Simulation summary

Li₄Au₂InGe (space group P4̄m2, No. 115) by r2SCAN => E_form -0.51 eV atom⁻¹
SnI₂Cl₆ (space group P1̄, No. 2) by optB86b-vdW => E_form -0.69 eV atom⁻¹
LiSi5S (space group P-3m1) by r2SCAN+rVV10 => E_form -0.39 eV atom⁻¹
Zn₂GaPS₂ (space group Imm2, No. 44) by r2SCAN+rVV10 => E_form -0.78 eV atom⁻¹
Pd₃Pb (space group I4/mmm, No. 139) by r2SCAN => E_form -0.28 eV atom⁻¹; vs measured: Pd3Pb (Pm-3m): formation enthalpy = -118 kJ/mol (give or take 0.032, by direct synthesis calorimetry)
GaZr2GeTe2 (space group P-4m2) by r2SCAN => E_form -0.85 eV atom⁻¹
Pb2CdO2Cl2 (space group C2/m) by rev-vdW-DF2 => E_form -1.31 eV atom⁻¹
Zr₂BBr₂ (space group P3̄m1, No. 164) by rev-vdW-DF2 => E_form -1.22 eV atom⁻¹
LiSrAs (space group Pnma) by r2SCAN+rVV10 => E_form -1.22 eV atom⁻¹
ZnF2 (space group I41/amd) by r2SCAN => E_form -2.55 eV atom⁻¹; vs measured: ZnF2 (P42/mnm): formation enthalpy = -736.4 kJ/mol (298 K)
Na₂AgTaO₄ (space group P2/c, No. 13) by r2SCAN => E_form -2.15 eV atom⁻¹
tantalum dihydride (space group R3m, No. 160) by r2SCAN => E_form -0.14 eV atom⁻¹
KMo₂S₄ (space group C2/m, No. 12) by r2SCAN => E_form -1.06 eV atom⁻¹
Zn3WN4 (space group P63mc) by r2SCAN => E_form -0.42 eV atom⁻¹
HfV₂ (space group I4₁/amd, No. 141), no spin by r2SCAN => E_form 0.06 eV atom⁻¹
Mg₄ScO₄N (space group I4/m, No. 87) by r2SCAN => E_form -2.74 eV atom⁻¹